| Formula | Space group | System | Theory | Result | experiment |
|---|---|---|---|---|---|
| PbBiSbTe4 | I-4m2 | - | r2SCAN | cell length a 6.292 Å; lattice parameter c 12.68 Å; calculated density 6.934 g/cm3; mean nearest-neighbour (NN) spacing 3.097 Å | - |
| SbSI | Pnma | +2% (001) biaxial strain | PBE+D3(BJ) | cell length a 8.602 Å; b lattice parameter 4.138 Å; lattice parameter c 9.946 Å; calculated density 5.267 g/cm3; mean nearest-neighbour (NN) spacing 2.705 Å; shortest Sb nearest-neighbour distance 2.498 Å | SbSI (Pnma): a = 8.49, b = 4.16, c = 10.1 Å (diffraction, on the paper's own axes); unstrained SbSI (Pnma): density = 5.33 g/cm³ (308 K, X-ray) |
| NaAuF4 | I4/mcm | - | PBE | cell length a 5.808 Å; lattice parameter c 10.69 Å; calculated density 5.450 g/cm3; mean nearest-neighbour (NN) spacing 2.056 Å; shortest Na nearest-neighbour distance 2.514 Å; maximum distance from Na to its first-shell neighbors 2.514 Å | a = 5.64, c = 10.49 Å (diffraction), density = 5.88 g/cm³ (KBrF4 type, powder, X-ray density) |
| NiCoIn | P63/mmc | at 12 GPa | PBE | cell length a 4.240 Å; lattice parameter c 5.039 Å; calculated density 9.840 g/cm3; mean nearest-neighbour (NN) spacing 2.472 Å; shortest In nearest-neighbour distance 2.448 Å; maximum distance from In to its first-shell neighbors 2.753 Å | - |
| IrPt2Ni5Si8 | Pm | -1.2% biaxial strain in the (001) plane | PBEsol | cell length a 7.699 Å; b lattice parameter 3.370 Å; lattice parameter c 7.861 Å; calculated density 8.993 g/cm3; mean nearest-neighbour (NN) spacing 2.291 Å; shortest Ni nearest-neighbour distance 2.251 Å | - |
| La3ScO6 | R3 | +0.8% (0001) biaxial strain | PBEsol | cell length a 5.994 Å; lattice parameter c 16.70 Å; calculated density 5.346 g/cm3; mean nearest-neighbour (NN) spacing 2.227 Å; shortest La nearest-neighbour distance 2.327 Å; maximum distance from La to its first-shell neighbors 2.566 Å | - |
| MgZn2O3 | Imm2 | at 5 GPa | r2SCAN | cell length a 3.202 Å; b lattice parameter 9.567 Å; lattice parameter c 4.487 Å; calculated density 4.907 g/cm3; mean nearest-neighbour (NN) spacing 1.944 Å; shortest O nearest-neighbour distance 1.935 Å | - |
| CsSbP2O8 | P-3 | -1.6% [0001] uniaxial strain | PBEsol | cell length a 4.867 Å; lattice parameter c 9.061 Å; calculated density 3.973 g/cm3; mean nearest-neighbour (NN) spacing 1.704 Å; shortest Cs nearest-neighbour distance 3.095 Å; maximum distance from Cs to its first-shell neighbors 3.095 Å | unstrained CsSbP2O8 (P-3): a = 4.825, c = 9.226 Å (293 K, diffraction) |
| Ag5InSn2 | Pmm2 | at 4 GPa | PBE | cell length a 4.832 Å; b lattice parameter 6.210 Å; lattice parameter c 5.206 Å; calculated density 9.479 g/cm3; mean nearest-neighbour (NN) spacing 2.955 Å; shortest In nearest-neighbour distance 2.944 Å | - |
| CO2 | P3_221 | - | PBEsol | cell length a 4.028 Å; lattice parameter c 4.593 Å; calculated density 3.397 g/cm3; mean nearest-neighbour (NN) spacing 1.394 Å | CO2 (dry ice, Pa-3): density = 1560 kg/m³ |
| Zr2TiMoSi8 | P2 | -1% [100] uniaxial strain | PBE | cell length a 6.021 Å; b lattice parameter 4.920 Å; lattice parameter c 6.130 Å; calculated density 5.042 g/cm3; mean nearest-neighbour (NN) spacing 2.558 Å; shortest Si nearest-neighbour distance 2.519 Å | - |
| Ag | C2/m | -2.4% (001) biaxial strain | PBE | cell length a 4.014 Å; b lattice parameter 4.069 Å; lattice parameter c 2.921 Å; calculated density 10.24 g/cm3; mean nearest-neighbour (NN) spacing 2.858 Å; shortest Ag nearest-neighbour distance 2.858 Å | unstrained Ag (cubic close-packed, Fm-3m): density = 10.5 g/cm³ |
| Sb2Se2Te | - | freestanding sheet | PBEsol | cell length a 4.069 Å; mean nearest-neighbour (NN) spacing 2.856 Å; separation of the outermost nuclei along the surface normal 7.113 Å | - |
| alpha-B6O | - | - | PBEsol | cell length a 5.370 Å; lattice parameter c 12.26 Å; calculated density 2.631 g/cm3; mean nearest-neighbour (NN) spacing 1.575 Å; shortest O nearest-neighbour distance 1.487 Å; maximum distance from O to its first-shell neighbors 1.487 Å | a = 5.367, c = 12.325 Å, density = 2.65 g/cm³ (B4C type, powder, calculated from cell for B12O2, X-ray density) |
| MoCr2Si6 | C222 | -0.5% (001) biaxial strain | PBE | cell length a 4.482 Å; b lattice parameter 7.716 Å; lattice parameter c 6.458 Å; calculated density 5.479 g/cm3; mean nearest-neighbour (NN) spacing 2.482 Å; shortest Mo nearest-neighbour distance 2.555 Å | - |
| Sr4Ni3F14 | P-62m | - | PBE+U | cell length a 6.804 Å; lattice parameter c 7.259 Å | - |
| Fe2CoNiB4 | Pm | -2% (001) biaxial strain | PBE | cell length a 3.893 Å; b lattice parameter 2.925 Å; lattice parameter c 5.458 Å; calculated density 7.283 g/cm3; mean nearest-neighbour (NN) spacing 1.939 Å; shortest Fe nearest-neighbour distance 2.101 Å | - |
| β-BiI | - | - | r2SCAN+D3(BJ) | cell length a 14.84 Å; b lattice parameter 4.374 Å; lattice parameter c 10.62 Å; calculated density 6.821 g/cm3; mean nearest-neighbour (NN) spacing 3.081 Å; cell angle beta (conventional cell) 108.4 deg | a = 14.386, b = 4.43, c = 10.493 Å (on the paper's own axes) |
| TaNb2Ru9 | P-3m1 | - | PBEsol | cell length a 5.446 Å; lattice parameter c 6.674 Å; calculated density 12.37 g/cm3; mean nearest-neighbour (NN) spacing 2.722 Å; shortest Nb nearest-neighbour distance 2.722 Å; maximum distance from Nb to its first-shell neighbors 2.725 Å | - |
| K2Li8TaNbO10 | P1 | - | LDA | cell length a 5.697 Å; b lattice parameter 5.791 Å; lattice parameter c 8.010 Å; calculated density 4.168 g/cm3; mean nearest-neighbour (NN) spacing 1.953 Å; shortest Ta nearest-neighbour distance 1.876 Å | - |
| Co2NiSi6 | I4/mmm | +2.4% (001) biaxial strain | PBE | cell length a 3.890 Å; lattice parameter c 15.70 Å; calculated density 4.824 g/cm3; mean nearest-neighbour (NN) spacing 2.332 Å; shortest Ni nearest-neighbour distance 2.359 Å; maximum distance from Ni to its first-shell neighbors 2.359 Å | - |
| Hf2TiN3 | C2/m | -2% uniaxial strain along [001] | PBEsol | cell length a 13.63 Å; b lattice parameter 3.154 Å; lattice parameter c 6.102 Å; calculated density 11.62 g/cm3; mean nearest-neighbour (NN) spacing 2.166 Å; shortest Ti nearest-neighbour distance 2.129 Å | - |
| Mg2CdWO6 | Imm2 | - | r2SCAN | cell length a 6.061 Å; b lattice parameter 6.345 Å; lattice parameter c 7.747 Å; calculated density 4.914 g/cm3; mean nearest-neighbour (NN) spacing 1.922 Å | - |
| Be2Zn3S3Se2 | R3m | -1.5% biaxial strain in the (0001) plane | PBEsol | cell length a 3.664 Å; lattice parameter c 46.38 Å; calculated density 4.326 g/cm3; mean nearest-neighbour (NN) spacing 2.249 Å; shortest S nearest-neighbour distance 2.201 Å; maximum distance from S to its first-shell neighbors 2.314 Å | - |
| TaNbV2O10 | Pm | +1% uniaxial strain along [010] | PBE | cell length a 4.018 Å; b lattice parameter 3.771 Å; lattice parameter c 12.39 Å; calculated density 4.739 g/cm3; mean nearest-neighbour (NN) spacing 1.792 Å; shortest Ta nearest-neighbour distance 1.837 Å | - |
| Sb3InSe2Te4 | - | freestanding sheet, uniaxial ΔL/L_0 = +0.75% along the in-plane direction orthogonal to a shortest lattice vector | PBE | cell length a 4.213 Å; b lattice parameter 7.404 Å; mean nearest-neighbour (NN) spacing 2.918 Å; separation of the outermost nuclei along the surface normal 7.001 Å; shortest Sb nearest-neighbour distance 2.888 Å; maximum distance from Sb to its first-shell neighbors 3.220 Å | - |
| BiInS2Te | Imm2 | - | PBE | cell length a 7.643 Å; b lattice parameter 8.056 Å; lattice parameter c 12.75 Å; calculated density 4.362 g/cm3; mean nearest-neighbour (NN) spacing 2.642 Å; shortest S nearest-neighbour distance 2.537 Å | - |
| Ta2Co3Si | P63/mmc | - | PBE | cell length a 4.846 Å; lattice parameter c 7.543 Å | - |
| Tm9Mn4C | Cmcm | - | PBE | cell length a 8.929 Å; b lattice parameter 15.22 Å; lattice parameter c 9.029 Å | - |
| MnFePtNi | P4mm | - | LDA | cell length a 2.608 Å; lattice parameter c 6.975 Å; calculated density 12.77 g/cm3; mean nearest-neighbour (NN) spacing 2.484 Å; shortest Fe nearest-neighbour distance 2.423 Å; maximum distance from Fe to its first-shell neighbors 2.615 Å | - |
| ThCr2Si2-type BaRu2As2 | I4/mmm | - | PBEsol | cell length a 4.148 Å; lattice parameter c 12.11 Å; calculated density 7.801 g/cm3; mean nearest-neighbour (NN) spacing 2.618 Å | a = 4.152, c = 12.25 Å (ThCr2Si2-type tetragonal, 300 K, powder XRD) |
| Rb3PbMn2F9 | P4/mmm | - | PBE+U | cell length a 4.571 Å; lattice parameter c 13.35 Å | - |